DFT results

With PBEsol, we obtain for γ-titanium monohydride (P42/mmc) a volume of 9.7 Å³ per atom.

Calculations on Ga4O (P-43m) (on the lattice of Ga4N) with rev-vdW-DF2 yield an average nearest-neighbor distance of 2.020 angstrom and an O-site bond length averaged over the 4 nearest neighbours of 2.020 angstrom.

With GW (G0W0@PBE), we obtain for rhombohedral lead titanate (R3m) (+1% strain applied along the [0001] axis) a theoretical Eg of 3.69 eV.

Calculations on hexagonal niobium nitride (P63/mmc) (cell parameters taken from HfN) with r²SCAN yield a N(E) within ~0.2 eV of EF of 0.265 states/eV per atom.

With SevenNet-0 (machine-learned potential), we obtain for tetragonal HfZn2Ge (P4/mmm) a volume of 16.8 Å³ per atom.

In the lab, unstrained Au3In2 (P-3m1) shows a = 4.537, c = 5.659 Å (X-ray diffraction). With PBE, we obtain for ψ-Au3In2 (-1% strain applied along the [11-20] axis) a cell parameter a of 4.721 angstrom, a lattice parameter c of 5.764 angstrom, a ρ_calc of 12.38 g/cm3, an average nearest-neighbor distance of 2.832 angstrom, a minimum first-shell distance around In of 2.811 angstrom and a longest In–neighbour distance in the first coordination sphere of 3.426 angstrom.

With PBEsol, we obtain for orthorhombic ordered Hf0.75Zr0.25Se2 (Amm2) (-0.5% isotropic strain within the (001) plane) a volume of 22.9 Å³ per atom.

With PBE, we obtain for rhombohedral ordered AlP0.5As0.5 (R3m) (uniaxial ε_[0001] = +3%, ε⊥ = 0) an effective mass of electrons of 0.33 mₑ.

With GFN1-xTB (tight binding), we obtain for monoclinic NbMoS4 (P2/m) (remark: without LO-TO splitting) a highest-frequency Γ mode without LO–TO splitting of 371 cm⁻¹.

Calculations on K2NiF4-type Sr2VO4 (-1.5% isotropic strain within the (110) plane) with SCAN yield a N(E) within ~0.2 eV of EF of 0.292 states/eV per atom, a spin polarization near the Fermi level of 95.87 % and a highest spin moment of any atom of 0.980 μB.

Measurements on PtGe (Pnma) find a formation enthalpy of -91 kJ/mol (by direct synthesis calorimetry). Calculations on MnP-type platinum monogermanide with r²SCAN (remark: doubtful: it includes the strain energy of another functional's geometry) yield an enthalpy of formation of -0.48 eV/atom.

Calculations on rhombohedral BaZnC2O6 (R-3m) with HSE06@PBE yield a theoretical Eg of 5.08 eV.

Experiment gives unstrained CsO3Cl (R3m) a density of 3.626 g/cm³ (293 K). Calculations on orthorhombic CsO3Cl (Pmn21) (+4.5% isotropic strain within the (100) plane) with PBE yield a cell parameter a of 6.350 angstrom, a lattice parameter b of 4.921 angstrom, a lattice parameter c of 7.210 angstrom, a ρ_calc of 3.189 g/cm3, an average nearest-neighbor distance of 1.857 angstrom and a minimum first-shell distance around Cl of 1.509 angstrom.

With HSE06@PBE, we obtain for Sn3S4Se2 (P3m1) a theoretical Eg of 1.46 eV.

With PBEsol, we obtain for orthorhombic W2RuFe3 (Ama2) (+0.5% isotropic strain within the (010) plane) a volume of 12.6 Å³ per atom.

Experiment gives NaNbO3 (Pbcm) a smallest direct gap of 4.45 eV (295 K, spectroscopic ellipsometry). Calculations on tetragonal sodium niobate (P4/mbm) with PBEsol yield a theoretical min. direct gap of 1.979 eV.